Benchmark for C7H7IN2O3 (P-1)

Volume. Calculations give 10.8 Å³/atom with r2SCAN+rVV10. In the lab it is 11.29 Å³/atom (120 K, diffraction).